Simulation summary

Formula	Symmetry	Case	Method	Remark	Volume [Å³/atom]	observed
orthorhombic RuY2Si	Amm2, orthorhombic	-	HSE06	-	22	-
rhombohedral GaPtMgCaO6	R3, rhombohedral	-	r2SCAN+D3(BJ)-ATM	-	11	-
monoclinic ZnAuPd	Cm, monoclinic	(001) biaxial strain, ε = -0.75%	HSE06	-	15	-
tetragonal OsSmGe3	I4mm, tetragonal	-	PBEsol	-	19	-
rhombohedral ordered In0.75Al0.25As	R3m, rhombohedral	-	PET-OMat-S (machine-learned potential)	-	28	-
AlInF4	C2/c	-	HSE03+SOC	-	14	-
tetragonal Zn4BaSi3	P4/mmm, tetragonal	-	r2SCAN+SOC	-	19	-
orthorhombic ordered In0.5Ga0.5P0.5As0.5	Pmm2, orthorhombic	uniaxial strain ε = -3.6% along [001]	PET-OMat-S+D3(BJ) (machine-learned potential)	-	24	-
trigonal ordered Sc0.5Al0.5N	P3m1, trigonal	uniaxial strain ε = -1.5% along [11-20]	OFR2	-	12	-
cubic GaCuPdIr	F-43m, cubic	-	HSE06	-	13	-
rhombohedral ordered InSe0.75S0.25	R3m, rhombohedral	uniaxial strain ε = -1% along [11-20]	HSE06+D3(BJ)	-	27	-
tetragonal NiPt2Ti	I-4m2, tetragonal	-	PET-OMat-S (machine-learned potential)	-	14	-
Zr2Pd2Ag2InAl	P-4m2	-	MACE-MPA-0 (machine-learned potential)	-	18	-
hexagonal Al3Mo4	P6/mmm, hexagonal	-	r²SCAN	-	15	-
monoclinic ZrSnGe2O7	C2, monoclinic	-	MACE-MPA-0 (machine-learned potential)	-	14	-
monoclinic AuAsTe4	C2/m, monoclinic	-	HSE06	-	26	-
monoclinic AlWO4	C2/m, monoclinic	(010) biaxial strain, ε = -0.5%	r²SCAN	-	10	unstrained AlWO4 (C2/m): volume = 9.78 Å³/atom (diffraction)
chalcopyrite AgGaSe2	I-42d	-	r2SCAN+D3(BJ)-ATM	-	25	volume = 24.26 Å³/atom (diffraction)
Ba2Ca2BiTe2Br	I4/mmm	-	B1WC	-	37	-
rhombohedral ordered In0.2Ga0.8P0.2As0.8	R3m, rhombohedral	-	r²SCAN	-	23	-
tetragonal MgBaO2	P4/nmm, tetragonal	-	rigid-ion Morse (force field)	-	15	-
monoclinic PbSnCs2Sb2	Pm, monoclinic	-	r²SCAN	-	43	-
rhombohedral barium orthovanadate (Ba3V2O8)	R-3m, rhombohedral	uniaxial strain ε = -1.5% along [1-100]	PET-OMAD-S (machine-learned potential)	-	15	unstrained Ba3V2O8 (R-3m): volume = 15.70 Å³/atom (diffraction)
orthorhombic AlTiMg2	F222, orthorhombic	-	rev-vdW-DF2	doubtful: it relaxed to a cell whose proportions differ from the given one's by over 8%	19	-